Computed values

Na2LiRh3O6 (C2/m)
functional: SevenNet-l3i5 (machine-learned potential)
volume: 11 Å³/atom

rock-salt SrO (Fm-3m)
functional: PET-MAD-S 1.6+D3(BJ) (machine-learned potential)
volume: 17 Å³/atom
experiment: volume = 17.19 Å³/atom (298 K, diffraction)

Bi2Sb2Se3Te3 (Pm)
functional: PBE
volume: 33 Å³/atom

CuAg2TeS3Cl (Cm)
functional: PET-OMat-S+D3(BJ) (machine-learned potential)
volume: 22 Å³/atom